Computed values

Within hybrid DFT (HSE06), the (110) surface of Co3Pt5 (P4/mmm) (3.8 Å film) is found to have an electron work function of 5.20 eV.
Within hybrid DFT (HSE06), a mercury-on-indium substitution (Hg_In) in InZnAgSe3 (Cm) (1 in 6) is found to have a calculated largest energy gap near the Fermi level of 0.854 eV and a calculated electronic gap between occupied and empty levels of 0.000 eV.
Experimentally, Mg2SiO4 (Fd-3m) has a formation enthalpy of -2130 kJ/mol (298.15 K). ringwoodite (Mg2SiO4) was studied in hybrid DFT (HSE06), where its ΔEf equals -2.92 eV atom⁻¹.
Within hybrid DFT (HSE06), the (100) surface of PtFe3 (I4/mmm) (7.3 Å film) is found to have a calculated electronic band gap of 0.00 eV.
Within DFT (r2SCAN), a manganese-on-titanium substitution (Mn_Ti) (site 2 of 2) in GaTi8C4 (C2/m) (1 in 16) is found to have a unit-cell parameter a of 14.79 Å, a unit cell dimension b of 3.087 Å, a unit-cell parameter c of 10.53 Å, an avg. dopant–NN distance (3 neighbors) of 1.934 Å and a volume change per atom of -1.839 %.
Within DFT (r2SCAN), a mercury-on-aluminum substitution (Hg_Al) (8-fold site) in Al9Ag2Ca3 (C2/m) (1 in 18) is found to have an electronic density of states near the Fermi level (within about 0.4 eV) of 0.246 states/eV per atom.
An arsenic-on-sulfur substitution (As_S) in Ba3SSe2 (C2/c) (1 in 6) was studied in DFT (r2SCAN) (remark: doubtful: two programs disagree under PBEsol), where its largest atomic spin magnetic moment equals 0.666 Bohr magnetons.
Within r²SCAN+rVV10, Zn5Pd6Fe (C2/m) is found to have a net magnetization of 0.30 μB per atom.
An Ag dopant on a Be site in wurtzite BeO (substituted fraction x = 1/18) was studied in PBEsol+D3(BJ), where its total spin moment per cell equals 1 Bohr magnetons and its largest atomic spin magnetic moment equals 0.358 Bohr magnetons.
Zn2AgAu2Ca (P-3m1) was studied in hybrid DFT (HSE06), where its calculated electronic band gap equals 0.00 eV.
AlPdSr2 (R3m) was studied in hybrid DFT (HSE06), where its electronic density of states near the Fermi level (within about 0.4 eV) equals 0.748 states/eV per atom.
The (010) surface of NbZr2Hf2N5 (Imm2) (6.8 Å film) was studied in DFT (r2SCAN) (remark: doubtful), where its electronic density of states near the Fermi level (within about 0.2 eV) equals 0.357 states/eV per atom.
Within WC, a ruthenium-on-aluminum substitution (Ru_Al) in B2 AlRh (Pm-3m) (6.25% Ru) (remark: doubtful) is found to have a total spin moment per cell of 1.302 Bohr magnetons and a largest atomic spin magnetic moment of 0.771 Bohr magnetons.
Within LDA+U, the (110) surface of V2Sr2O7 (C2/m) (17.6 Å film) is found to have an electron affinity (EA) of 2.79 eV.
Within HISS+SOC, the (010) surface of CsI2Br (Pnma) (13.1 Å film) is found to have a calculated lowest direct band-gap energy E_dir of 3.110 eV.
Within DFT (r2SCAN), the (100) surface of RuCrTa6 (I4/mmm) (8.9 Å film) is found to have an electronic density of states near the Fermi level (within about 0.2 eV) of 0.924 states/eV per atom.